First-principles data

[r²SCAN+rVV10] alpha-copper indium diselenide, +1.6% equibiaxial strain in (110): volume per atom = 24.6 Å3/atom [lab value: unstrained CuInSe2 (I-42d): volume = 24.29 Å³/atom (diffraction)]
[r²SCAN] cubic Ga3AlPt4Ge4 (P-43m, no. 215), -1% strain applied along the [001] axis: density = 10.28 g/cm3, mean NN distance = 2.567 Å, shortest bond length from Al to its first coordination sphere = 2.544 Å, longest Al bond length in the first coordination shell = 2.544 Å, average strain perpendicular to the loading direction = 0.436 %
[PBEsol] tetragonal PbSi6C7 (I-4m2, no. 119) (remark: doubtful): static k value = 12.0
[rVV10] hexagonal Mo2VWS8 (P-6m2, no. 187), at the lattice parameters of WHfMo2S8: net magnetic moment μ = 0.07 μB/atom
[HSE06] HfAg2 (P4/nmm), at 7.5 GPa: lowest zone-center optical phonon frequency (negative if imaginary) = 71.47 1/cm
[PBEsol] Cd3Be4S6Se (R3m): electron effective mass = 0.24 m_e
[SCAN] monoclinic WV (P2_1/m, no. 11): mean density of states in a window of roughly ±0.2 eV centred on EF = 0.852 states/eV per atom, average vF = 4.502 10⁵ m/s, total energy with respect to the Cmmm structure = -0.90 meV/atom
[r²SCAN] cubic Li3CsBr4 (Pm-3m, no. 221) (remark: doubtful: it includes the strain energy of another functional's geometry): formation energy from the elements = -1.59 eV/atom
[MVS] trigonal Ta2K3PO9 (P-3m1, no. 164): calculated lowest direct band-gap energy E_dir = 3.248 eV
[HISS] hexagonal AlMgCu6 (P-6m2, no. 187), at the lattice parameters of Cu6ZnAl: mean density of states in a window of roughly ±0.2 eV centred on EF = 0.241 states/eV per atom
[r²SCAN] Cu2Ga2Se3S (C2): transverse sound velocity vt of the polycrystalline aggregate = 2.517 km s⁻¹, Debye temperature from elastic wave velocities = 303.6 K
[r²SCAN] cubic AlTiAu2 (Fm-3m, no. 225): lowest zone-center optical phonon frequency (negative if imaginary) = 80.25 1/cm
[HSE06] rhombohedral Al4N2PAs (R3m, no. 160): calculated band-gap energy = 0.00 eV
[r²SCAN] Cs3RbAu2P2 (Pm) (remark: doubtful): static k value = 14.2
[EAM (force field)] tetragonal CuPd3Fe2 (P4/mmm, no. 123): lowest zone-center optical phonon frequency (negative if imaginary) = 76.79 1/cm
[HSE06] orthorhombic AlIn4P3Sb2 (Imm2, no. 44), at 2 GPa: volume per atom = 27.2 Å3/atom
[vdW-DF3-opt1] MgTe (Fm-3m), +1.5% biaxial strain in the (111) plane: volume per atom = 26.5 Å3/atom [lab value: unstrained MgTe (P63mc): volume = 32.42 Å³/atom (diffraction)]
[r²SCAN] TmLa2O4I (P4/mmm): volume per atom = 19.7 Å3/atom
[r²SCAN] cubic Ti3MgN (Pm-3m, no. 221): electrical resistivity at 300 K = 37.7 micro-ohm cm
[PBEsol] tetragonal CdRb2F2Br2 (I4/mmm, no. 139), at the lattice parameters of Rb2CdF2Cl2: static k value = 6.5
[r²SCAN+rVV10] monoclinic Mo2WSTe3Se2 (Cm, no. 8), -1.5% equibiaxial strain in (001): longest Mo bond length in the first coordination shell = 2.716 Å, strain component in the direction normal to (001) = 1.047 %
[r²SCAN+SOC] monoclinic RhTeS2 (C2/m, no. 12), +2.4% biaxial (001) strain at constant perpendicular cell length: calculated band-gap energy = 0.00 eV
[WC] tetragonal Ag2BaAs2 (P4/mmm, no. 123): calculated band-gap energy = 0.00 eV
[rev-vdW-DF2] Cs3RbLi2P2 (Pm): calculated lowest direct band-gap energy E_dir = 0.846 eV